Simulation summary

ZrNi$_{2}$Si$_{2}$ (space group I4/mmm, #139), +6.75% shear strain between [100] and [001] by r²SCAN+rVV10 → theoretical E$_{gap}$ 0.00 eV
Sr$_{2}$CaSnO (space group P4/mmm, #123) by LAK → theoretical E$_{gap}$ 0.00 eV
W$_{2}$Rh$_{2}$CoAl$_{5}$ (space group P1, #1), P1 order by DFT (r2SCAN) → theoretical E$_{gap}$ 0.00 eV
Hf$_{2}$TiS$_{6}$ (space group P$\bar{3}$1m, #162) by DFT-LDA → theoretical E$_{gap}$ 0.44 eV
B-Ta2O5 (space group C2/c), +2.25% uniaxial strain along [100], other dimensions held by GW (G₀W₀@r²SCAN) → theoretical E$_{gap}$ 4.46 eV; vs measured: unstrained Ta2O5 (phase not stated): band gap 4.0 eV
LaBi2O4Cl (space group P4/mmm), +0.5% biaxial strain in the (001) plane by HISS → theoretical E$_{gap}$ 2.58 eV; vs measured: unstrained LaBi2O4Cl (P21/c): band gap 2.79 eV (powder, optical absorption edge)
CaAgTeF (space group P4/nmm, #129), +0.5% uniaxial strain along [001] by DFT (r2SCAN) → theoretical E$_{gap}$ 1.82 eV
β-cristobalite silicon dioxide (space group I$\bar{4}$2d, #122), +4.5% shear strain between [100] and [001] by hybrid DFT (HSE06) → theoretical E$_{gap}$ 7.46 eV; vs measured: unstrained SiO2 (phase not stated): band gap 9.0 eV (indirect)
NaAlSiSe$_{4}$ (space group I$\bar{4}$, #82), on the lattice of AgAlSiSe4 by DSH+SOC → theoretical E$_{gap}$ 4.16 eV
MnFeCo$_{4}$Ga$_{2}$ (space group P4/mmm, #123) by HISS → theoretical E$_{gap}$ 0.00 eV
PtZn$_{7}$ (space group Fm$\bar{3}$m, #225), +1.5% biaxial strain in the (110) plane, other dimensions held by DFT (PBEsol) → theoretical E$_{gap}$ 0.00 eV
ilmenite cadmium metastannate (space group R$\bar{3}$, #148) by hybrid DFT (HSE06) → theoretical E$_{gap}$ 2.80 eV; vs measured: band gap 3.07 eV (ilmenite)
Ag$_{2}$CaSiS$_{4}$ (space group Pmn2$_{1}$, #31), -1.5% biaxial strain in the (001) plane by hybrid DFT (HSE06) → theoretical E$_{gap}$ 2.99 eV
Al$_{2}$Ti$_{2}$O$_{7}$ (space group C2/c, #15), at 3 GPa by hybrid DFT (HSE06) → theoretical E$_{gap}$ 5.16 eV
PbHf2ZrO7 (space group P21/m) by r²SCAN+rVV10 → theoretical E$_{gap}$ 3.48 eV
HfTiRhAg$_{3}$ (space group P4mm, #99) by PBEsol+DMFT → theoretical E$_{gap}$ 0.00 eV